{"formula": "Al₄ScY", "sg": "Pmma", "xc": "SCAN", "remark": "doubtful: it includes the strain energy of another functional's geometry", "formation enthalpy [eV/atom]": -0.54}
{"formula": "Co₅Ta₃", "sg": "Cmmm", "case": "-2.4% uniaxial strain along [010]", "xc": "EAM (force field)", "remark": "doubtful: it relaxed to a cell whose proportions differ from the given one's by over 8%", "energy relative to the unstrained structure [meV/atom]": 2.154, "uniaxial stress (+ tensile, − compressive) [GPa]": -2.182}
{"formula": "VZrHf₂N₄", "sg": "Pmmm", "xc": "DFT-HSE06", "calculated E_gap [eV]": 0.00}
{"formula": "ZrSc₄S", "sg": "C2/c", "case": "at 2 GPa", "xc": "BEEF-vdW", "density of electronic states g(E) within roughly 0.4 eV on either side of the Fermi level [states/eV per atom]": 1.053}
{"formula": "CF₄", "sg": "Cmc2₁", "xc": "HSE06+D3", "calculated smallest direct gap [eV]": 11.73}
{"formula": "cubic GaMn₃", "sg": "Fm-3m", "case": "+1% biaxial strain in the (111) plane", "xc": "PBEsol+DMFT", "max. long-lived d moment (PM state) [μ_B]": 2.321, "largest instantaneous d-shell magnetic moment [μ_B]": 2.831}
{"formula": "PdCo₂Si₂", "sg": "P4/mbm", "xc": "PET-OMat-S (machine-learned potential)", "V/N [Å3/atom]": 11.9}
{"formula": "In3P2Sb", "sg": "I4/mmm", "case": "at 1 GPa", "xc": "DFT-PBEsol", "V/N [Å3/atom]": 22.5}
{"formula": "HfLaP₂", "sg": "R-3m", "xc": "PET-MAD-S 1.6 (machine-learned potential)", "formation enthalpy [eV/atom]": -1.57}
{"formula": "Hg₆Mg₂S₅Se₃", "sg": "P3m1", "case": "+2.4% biaxial strain in the (11-20) plane", "xc": "DFT-PBEsol", "energy relative to the unstrained structure [meV/atom]": 6.464, "average in-plane normal stress (+ tensile, − compressive) [GPa]": 1.736}
{"formula": "CaSrNaKI₆", "sg": "R3", "case": "-1% uniaxial strain along [11-20]", "xc": "DFT-PBEsol", "V/N [Å3/atom]": 42.3}
{"formula": "CoCu3Al6", "sg": "P3m1", "case": "-0.5% uniaxial strain along [1-100]", "xc": "DFT-r2SCAN", "V/N [Å3/atom]": 14.1}
{"formula": "BaIn₄As₂", "sg": "R-3m", "xc": "DFT-PBEsol", "formation enthalpy [eV/atom]": -0.24}
{"formula": "Ga₅InAu₂Sr₂", "sg": "C2", "case": "on the lattice of Sr2Zn2InGa5", "xc": "DFT-PBEsol", "calculated E_gap [eV]": 0.00}
{"formula": "La4PTe3", "sg": "R-3m", "xc": "DFT-PBEsol", "density of electronic states g(E) within roughly 0.2 eV on either side of the Fermi level [states/eV per atom]": 0.515, "E − E(Cmmm) [meV/atom]": 0.70}
{"formula": "Bi₈Ru₄PdNi₃", "sg": "P-3m1", "xc": "PET-OMat-S (machine-learned potential)", "GH [GPa]": 37.63, "modulus of elasticity (Hill average) [GPa]": 100.3, "single-crystal elastic constant C11 [GPa]": 139.0, "single-crystal elastic constant C12 [GPa]": 86.23, "single-crystal elastic constant C13 [GPa]": 73.05, "single-crystal elastic constant C33 [GPa]": 160.1}
{"formula": "LiNbO3-type ZnGeO3", "sg": "R3c", "case": "-2.4% biaxial strain in the (11-20) plane", "xc": "DFT-HSE06", "threshold energy for strong absorption (10 per micrometer) [eV]": 5.437, "589 nm reflectivity [%]": 10.24, "index of refraction at 589 nm": 1.942, "imaginary refractive index (589 nm)": 0.000, "index of refraction at 193 nm": 2.187, "imaginary refractive index (193 nm)": 0.261}
{"formula": "Pd₁₈Ta₂Cd₃Li", "sg": "I4mm", "xc": "SOGGA11", "remark": "doubtful: it includes the strain energy of another functional's geometry", "formation enthalpy [eV/atom]": -0.37}
{"formula": "Ag₆SrSi₂", "sg": "P4/mmm", "xc": "PET-OMAD-S (machine-learned potential)", "remark": "without LO-TO splitting", "maximum zone-center phonon frequency (no LO-TO splitting) [cm-1]": 361}
{"formula": "SnRaLiNaSe₄", "sg": "I-4", "case": "-2.4% biaxial strain in the (001) plane, other dimensions held", "xc": "DFT-HSE06", "mean nearest-neighbor separation [angstrom]": 2.664, "distance from radium to the closest atom in its first coordination shell [angstrom]": 3.374, "maximum first-shell Ra–neighbour separation r_max [angstrom]": 3.533}
{"formula": "Al₅B₂P₂As₅", "sg": "R3m", "case": "+2% biaxial strain in the (0001) plane", "xc": "DFT-PBEsol", "calculated smallest direct gap [eV]": 0.278}
{"formula": "Cr₆ZrGe₆", "sg": "P6/mmm", "xc": "DFT-PBEsol", "V/N [Å3/atom]": 13.6}
{"formula": "Sn₃AgAu₃", "sg": "Cm", "case": "-0.5% biaxial strain in the (100) plane", "xc": "DFT-r2SCAN", "maximum first-shell Sn–neighbour separation r_max [angstrom]": 3.196, "strain along the (100) plane normal [%]": 0.677}
{"formula": "Co₈TiNb₂Ta", "sg": "P3m1", "xc": "DFT-PBEsol", "remark": "without LO-TO splitting", "maximum zone-center phonon frequency (no LO-TO splitting) [cm-1]": 372}
{"formula": "Na4UO5", "sg": "I4/m", "xc": "r²SCAN+D4", "V/N [Å3/atom]": 12.8}
{"formula": "UCd2P2O10", "sg": "C2/m", "xc": "HISS", "calculated smallest direct gap [eV]": 4.764, "hole effective mass mh* harmonically averaged over directions [mₑ]": 1.710}
{"formula": "Ti2CrPt9", "sg": "P4/mmm", "xc": "MACE-MPA-0 (machine-learned potential)", "single-crystal elastic constant C44 [GPa]": 122.9, "Voigt-Reuss-Hill Poisson ratio ν_VRH": 0.309, "aggregate compressional wave velocity VP [km/s]": 4.738, "isotropic aggregate VS [km/s]": 2.493, "θD^el [K]": 334.2}
{"formula": "ZrRuCoIn", "sg": "F-43m", "xc": "DFT-r2SCAN", "remark": "without LO-TO splitting", "maximum zone-center phonon frequency (no LO-TO splitting) [cm-1]": 210}
{"formula": "C₁₉H₁₅NO₆S₄", "sg": "P-1", "case": "at 0.5 GPa", "xc": "HSE06+D3(BJ)", "remark": "doubtful: the cell isn't fully relaxed", "calculated E_gap [eV]": 1.65}
{"formula": "ScTi₂N", "sg": "R-3m", "xc": "DFT-PBEsol", "lowest optical phonon frequency at Γ (imaginary shown as negative) [cm-1]": 107.8}
{"formula": "H4MnO2Cl2", "sg": "C2/m", "case": "-1.5% uniaxial strain along [001]", "xc": "DFT-r2SCAN", "remark": "not the ground state", "V/N [Å3/atom]": 12.8, "experiment": "unstrained H4MnO2Cl2 (C2/m): volume 13.22 Å³/atom (diffraction)"}
{"formula": "Ga₂In₂PSb₃", "sg": "R-3m", "xc": "optPBE-vdW", "formation enthalpy [eV/atom]": 0.02}